Simulation summary

[r2SCAN+U] monoclinic LiVO2F2 (space group P21, No. 4): calculated density = 3.14 g/cc, energy above the convex hull of competing phases = 24 meV/atom
[hybrid DFT (HSE06)] rhombohedral InAlS3 (space group R3c, No. 161): calculated band gap = 2.56 eV
[LDA against the same mixture] hexagonal KGe3NbO9 (space group P-6c2, No. 188), compare: mixture: ΔE_LDA vs. competing-phase mixture = 88 meV/atom
[DFT (r2SCAN)] cubic Mn4Pt3ThO12 (space group Im-3, No. 204): volume per atom = 10.6 Å3/atom
[DFT (r2SCAN)] rhombohedral YBO3 (space group R-3c, No. 167): net magnetic moment μ = 0.00 μB per atom
[DFT-PBE] monoclinic K2AgMnCl6 (space group P21/c, No. 14): calculated density = 2.81 g/cc, energy above the convex hull of competing phases = -9 meV/atom, cohesive energy (E_coh) = 3.01 eV atom⁻¹
[DFT (r2SCAN)] PdTa2S6 (space group C2/m): volume per atom = 18.8 Å3/atom; vs expt.: volume = 19.25 Å³/atom (diffraction)
[r2SCAN+U+rVV10] triclinic ScTi5Cl12 (space group P1, No. 1): E_form = -1.93 eV atom⁻¹